Calculated properties

We ran GAM on spinel manganese dioxide (remark: not the ground state) and found that its largest spin moment on one atom is 3.129 μB. Experiment gives MnO2 (P42/mnm) an ordered moment of 2.34 μB (for Mn).

When ScNi₂Cu₄ (101) in I4/mmm (3.7 Å thick) is calculated with PET-OMat-S (machine-learned potential), the surface energy is 1.79 J/m².

We ran PBEsol on Al_Mg (12-fold site) in Mg₆ZnIn₂ in P6̄2m (1 in every 18 substituted) and found that its substitution energy is 0.21 eV.

We ran BEEF-vdW on Hf₂ZrN in Pnna and found that its density of states within about 0.4 eV of the Fermi level is 0.641 states/eV per atom.

We ran PET-OMat-S (machine-learned potential) on Cd₃SnSe₄ (100) in I4̄2m (9.4 Å thick) and found that its surface energy is 0.52 J/m².

When MgYPt₂Si₂ (112̄0) in P3̄m1 (10.5 Å thick) is calculated with v2-sregTM, the work function is 4.26 eV.

We ran r2SCAN on a neutral B interstitial in Ag5Pb2O6 in P-31m (26-atom cell) and found that its density of states within about 0.4 eV of the Fermi level is 0.063 states/eV per atom.

We ran evGW0@PBEsol on Sr_Mg in CaMgRuH₆ in F4̄3m (1 in every 8 substituted) and found that its calculated widest gap near the Fermi level is 3.991 eV and its calculated gap between filled and empty levels is 3.991 eV.

We ran r2SCAN on the (100) surface of V4Ru4Ni5 in I4/m (9.2 Å film) and found that its surface energy is 2.99 J/m².

When gamma-silicon nitride is calculated with PBEsol, the calculated widest gap near the Fermi level is 3.240 eV and the calculated gap between filled and empty levels is 3.240 eV. In the lab, it shows a band gap of 4.8 eV (c (cubic)).

When AuCu (110) in Pm3̄m (10.8 Å thick) is calculated with HSE06, the calculated band gap is 0.00 eV.

We ran WC on Lu₂SbPO₈ in P4̄2m and found that its formation energy is -2.58 eV per atom.

When BaSnBi2 in Cmcm is calculated with PBEsol, the bulk modulus is 39 GPa.

When ordered MgHf₀.₅Ti₁.₅O₅ in Cm is calculated with PBEsol, the volume is 11.8 Å³ per atom.

When a neutral Pd vacancy (site 1 of 4) in YV2Pd9 in P4/mmm (24-atom cell) is calculated with PBEsol, the largest shift of a host atom is 0.018 Å.

When ordered Cd₀.₅Zn₀.₅S (010) in Pmc2₁ (13.8 Å thick) is calculated with r²SCAN+D3(BJ), the electron affinity is 3.86 eV.

We ran PBEsol on BaLaNO (100) in Pca2₁ (7.4 Å thick) and found that its calculated band gap is 0.78 eV.

When Y6RuIn2 in P-62m is calculated with vdW-DF3-opt1, the density of states within about 0.4 eV of the Fermi level is 1.253 states/eV per atom.

When Sr₅O₄ in I4/m is calculated with PBEsol, the volume is 19.7 Å³ per atom.

When ordered Ta₀.₁₂₅Nb₀.₈₇₅ in I4/mmm is calculated with HSE06 (remark: doubtful: it includes the strain energy of another functional's geometry), the formation energy is 0.00 eV per atom.

We ran HSE06 on orthorhombic lanthanum yttrium oxide (001) in Pnma (5.8 Å thick) and found that its mean distance to the nearest neighbour is 2.214 Å, its distance between the film's outermost nuclei is 4.448 Å and its shortest distance between two atoms is 2.155 Å.

We ran r²SCAN+SOC on the (110) surface of Ga2GeBi in I-42d (4.2 Å film) (remark: doubtful: it includes the strain energy of another functional's geometry) and found that its surface energy is 0.53 J/m².

We ran r2SCAN on neutral V_Cu (13-fold site) in Au₄Cu₃ in I4/mmm (35-atom cell, Cu-rich growth conditions) and found that its formation energy is 0.57 eV.

We ran r2SCAN on BiAs₃Se₆ (010) in P2₁/m (3.8 Å thick) and found that its ionization energy is 5.56 eV.